Computed values

In2PSb in P3m1, P3m1 order with 38% unlike pairs | PET-OMat-S (machine-learned potential) | speed of sound (shear waves, polycrystal) 1.979 km s⁻¹ | Debye temperature from elastic wave velocities 208.7 K
CoTiO3 in R-3, -3% biaxial strain in the (10-10) plane | PBE | maximum local spin moment 2.409 μB | total energy per atom referenced to zero strain 15.09 meV/atom | average of the two in-plane principal stresses (tension taken as positive) -7.794 GPa [measured: unstrained CoTiO3 (ilmenite, R-3): ordered moment = 3.08 μB (for Co, 1.5 K, neutron powder diffraction)]